DFT results

compound & space group & system & lab value & method & remark & result \\
\hline
Hf$_3$Zr$_3$CN$_5$ & Pmm2 & neutral N-site vacancy (site 4 of 5), 24-atom cell & - & r2SCAN+rVV10 & - & mean density of states in a window of roughly ±0.4 eV centred on E$_F$ 0.303 states/eV per atom \\
YSc4AlN6 & Pmm2 & neutral Y vacancy, 48-atom cell & - & DFT-LDA & doubtful & net spin magnetization integrated over the cell 0.003 μB; maximum local spin moment 0.001 μB \\
(100) MgPt$_5$Pd$_2$ surface & I4/mmm & 7.8 Å film & - & BEEF-vdW & - & mean density of states in a window of roughly ±0.2 eV centred on E$_F$ 1.188 states/eV per atom \\
Ag3Cu & P63/mmc & (10-10) surface, 9.7 Å film & - & GGA-PBEsol & - & mean density of states in a window of roughly ±0.2 eV centred on E$_F$ 0.279 states/eV per atom \\
La$_6$Bi$_2$AsTe$_3$ & P$\bar{1}$ & - & - & rev-vdW-DF2 & - & mean density of states in a window of roughly ±0.4 eV centred on E$_F$ 0.404 states/eV per atom \\
iron(II,III) oxide & Cmcm & P atom occupying an O lattice site (site 2 of 3), 1 in 24 & - & GGA-PBEsol & - & mean density of states in a window of roughly ±0.4 eV centred on E$_F$ 0.596 states/eV per atom; spin polarization near E$_F$ -6.89 %; net spin magnetization integrated over the cell 5.204 μB; maximum local spin moment 3.519 μB \\
KNaLaNbO5 & P4/nmm & Ge substituting for Nb, 1 in 4 & - & MS1 & - & net spin magnetization integrated over the cell 1 μB; maximum local spin moment 0.207 μB \\
Mo3VS6Se2 & Cm & neutral V interstitial, 24-atom cell, from the pure elements & - & r2SCAN+rVV10 & doubtful: it includes the strain energy of another functional's geometry & energy of formation -1.32 eV \\
BaSr$_2$Zn & P4mm & - & - & PET-OMAD-S (machine-learned potential) & - & elastic constant C$_{44}$ 11.27 GPa; ν (Hill average) 0.205; polycrystalline longitudinal elastic wave velocity v$_l$ 2.761 km/s; polycrystalline transverse sound velocity 1.681 km/s; Debye temperature from elastic wave velocities 159.9 K \\
Ba2CaPt7B2 & C2/m & neutral Ca-on-Pt antisite (13-fold site), 36-atom cell, from the pure elements & - & DFT-LDA & doubtful: it includes the strain energy of another functional's geometry & energy of formation 1.31 eV \\
Y$_2$Ni$_2$AlGa$_3$ & Cm & - & - & r²SCAN & - & mean atomic volume 17.3 Å3/atom \\
SrRuIr$_2$Ga$_4$ & R$\bar{3}$m & Na atom occupying a Sr lattice site, 1 in 4 & - & SevenNet-0 (machine-learned potential) & - & energy of substitution 1.28 eV \\
Y$_2$Ag$_2$Mg$_3$ & C2/m & - & - & r²SCAN & - & ΔH$_f$ -0.25 eV per atom \\
bcc iron & - & Ta on a lattice site, 3.12% Ta & - & OFR2 & - & mean density of states in a window of roughly ±0.4 eV centred on E$_F$ 0.817 states/eV per atom; spin polarization near E$_F$ 30.70 %; net spin magnetization integrated over the cell 66.13 μB; maximum local spin moment 2.358 μB \\
Cd$_3$Zn$_2$Se$_2$Te$_3$ & Imm2 & - & - & PET-OMat-S (machine-learned potential) & - & incompressibility 41 GPa \\
Y4N2STeSe & Cm & - & - & PET-OMat-S+D3(BJ) (machine-learned potential) & - & incompressibility 62 GPa \\
(110) Ge$_3$C$_2$ surface & Imm2 & 8.1 Å film & - & DFT-LDA & - & CBM depth below vacuum 4.69 eV \\
(100) ordered Ga$_{0.2}$Al$_{0.8}$N surface & I$\bar{4}$ & 13.9 Å film & - & TASK & - & CBM depth below vacuum 3.81 eV \\
ordered Pt$_2$Ge$_{0.2}$Si$_{0.8}$ & C2/m & Cu atom occupying a Pt lattice site (next to 1 Ge, 6 Pt and 3 Si), 10% Cu & - & rev-vdW-DF2 & - & mean density of states in a window of roughly ±0.4 eV centred on E$_F$ 0.299 states/eV per atom \\
beta-Si3N4 & P63/m & neutral Si interstitial, 28-atom cell, N-rich & - & r²SCAN & doubtful & energy of formation 10.07 eV \\
CuBS2 & I-42d & - & a = 5.044, c = 8.947 Å (powder X-ray diffraction) & GGA-PBEsol & - & a 4.939 angstrom; c 9.023 angstrom \\
Ti$_3$AlN & R$\bar{3}$m & - & - & mTASK & - & theoretical E$_{gap}$ 0.00 eV \\
CsCu$_3$O$_2$ & P$\bar{3}$m1 & - & - & HSE & - & theoretical largest eigenvalue gap in the neighborhood of the Fermi level 2.886 eV; theoretical energy separation between the highest filled and lowest empty states 2.886 eV \\
In4GeS3 & I4/mmm & (100) surface, 8.4 Å film & - & HSE & - & electron work function 4.11 eV \\
Ga$_4$PAs$_2$Bi & P$\bar{4}$m2 & - & - & HSE & - & theoretical E$_{gap}$ 0.39 eV \\
Hf$_3$Rh$_4$Ni & P4/mmm & - & - & r²SCAN & - & mean density of states in a window of roughly ±0.4 eV centred on E$_F$ 0.606 states/eV per atom \\
Pd3Cu2In & Cmmm & (010) surface, 12.3 Å film & - & GGA-PBEsol & - & theoretical E$_{gap}$ 0.00 eV \\
Sc$_5$GeTe$_4$ & I4/m & - & - & DFT-LDA & - & mean density of states in a window of roughly ±0.2 eV centred on E$_F$ 0.661 states/eV per atom \\
(10$\bar{1}$0) Rb$_2$LiTiCl$_6$ surface & P$\bar{3}$m1 & 18.1 Å film & - & HSE & - & CBM depth below vacuum 2.65 eV \\
boron disulfide & P2$_1$/c & C atom occupying a B lattice site (site 2 of 2), 1 in 8 & - & PBEsol+D3 & doubtful: it includes the strain energy of another functional's geometry & energy of substitution 3.10 eV \\
Tl$_2$Pt$_2$O$_7$ & Fd$\bar{3}$m & In atom occupying a Tl lattice site, 1 in 8 & - & DD-RSH-CAM & - & theoretical largest eigenvalue gap in the neighborhood of the Fermi level 2.364 eV; theoretical energy separation between the highest filled and lowest empty states 2.364 eV \\
Ge$_5$Si$_2$ & Imm2 & neutral Ge-site vacancy (site 5 of 6), 28-atom cell & - & r²SCAN & - & mean outward relaxation of the nearest neighbours around the defect -0.435 angstrom; largest displacement of a host atom 0.843 angstrom \\